[AM05] Cu2Al (Cmcm): density of states within about 0.2 eV of the Fermi energy = 0.290 states/eV per atom
[r2SCAN] SrCa2PbTe4 (P2/m): ΔHf = -1.59 eV per atom
[HSE06] GaAl2N3 (P3m1), at 3 GPa: computed Eg^dir = 4.458 eV; vs lab value: GaAl2N3 (alloy, P63mc): band gap 4.87 eV (film, optical transmittance and reflectance)
[PET-OMat-S+D3(BJ) (machine-learned potential)] Na4BaP2 (R-3m): bulk modulus B = 32 GPa
[PBEsol] MgAs2 (I4122): cell volume per atom = 23.7 Å³ per atom
[PBEsol] Fe9AlZn2 (P-3m1): ΔE_mix vs. Pm-3m Fe3Zn and Pm-3m Fe3Al = -0.587 meV atom⁻¹, Voigt-Reuss-Hill Poisson ratio ν_VRH = 0.342, isotropic aggregate VP = 5.303 km s⁻¹, shear sound speed (polycrystalline) = 2.597 km s⁻¹, Debye temperature derived from elastic moduli = 384.4 K
[PBEsol] Ga4Al2AsP5 (Cm): direction-averaged optical dielectric constant = 10.01, long-wavelength refractive index n∞ averaged over polarisation directions = 3.163
[PET-OMAD-S (machine-learned potential)] TaTi4C5 (I4/m): minimum optical phonon frequency ω_min at the Γ point (imaginary modes negative) = 199.4 cm-1
[LDA] ordered AlP0.5Sb0.5 (P3m1), +3% isotropic strain within the (0001) plane (remark: doubtful: the gap is so narrow that the bands may be crossed or inverted): computed energy band gap = 0.02 eV
[PBEsol] MgCd2HgTe4 (P-42m), at 4 GPa: computed energy band gap = 0.85 eV
[MACE-MPA-0 (machine-learned potential)] Be2SiGeP3Sb (P1): shear sound speed (polycrystalline) = 3.415 km s⁻¹, Debye temperature derived from elastic moduli = 423.7 K
[WC] ZrFe2Si2 (I4/mmm): density of states within about 0.2 eV of the Fermi energy = 0.757 states/eV per atom